Calculated properties

1. TiMo3Al2C2 (P3m1): MACE-MPA-0 (machine-learned potential) (remark: without LO-TO splitting) highest phonon wavenumber at q = 0 (without LO–TO splitting) 579 cm-1
2. ordered In0.25Ga0.75Se0.75S0.25 (P3m1), under uniaxial strain of +3% in the [1-100] direction: PBE+D3(BJ) volume 25.1 Å³ per atom
3. TiNbCu2 (Pmm2): PBE formation energy from the elements 0.14 eV/atom
4. TiTaW2Mo4 (R-3m), +1% biaxial strain in the (0001) plane: PBEsol ε⊥ (normal to the (0001) plane) -1.000 %
5. InGa5As5Sb (P3m1), +2.4% biaxial strain in the (0001) plane: SevenNet-l3i5 (machine-learned potential) volume 26.6 Å³ per atom
6. InGa2PAs2 (P3m1), under uniaxial strain of +1% in the [11-20] direction: PET-OMat-S (machine-learned potential) elastic strain energy 0.600 meV/atom, σ (uniaxial, tension positive) 0.798 GPa
7. α-cristobalite SiO2 (P41212), -1.5% uniaxial strain along [001]: PBE volume 15.1 Å³ per atom [lab value: unstrained SiO2 (P41212): volume 14.27 Å³/atom (diffraction)]
8. TiCrC2 (R-3m), biaxially strained by +0.75% in the (11-20) plane: PBEsol lattice parameter c 14.54 Å, density ρ 5.694 g/cm^3, average nearest-neighbor distance 2.060 Å, shortest C–neighbor distance in the first coordination shell 2.041 Å, longest center-to-vertex distance in the C coordination polyhedron 2.128 Å, ε⊥ (normal to the (11-20) plane) -0.449 %